crystal; space group; theory; volume per atom [Å3/atom]; observed
zircon-type ZrSiO4; -; MACE-MPA-0 (machine-learned potential); 11.4; volume 10.95 Å³/atom (diffraction)
Cs2Pb2IBr5; I4/mmm; PBE; 44.7; -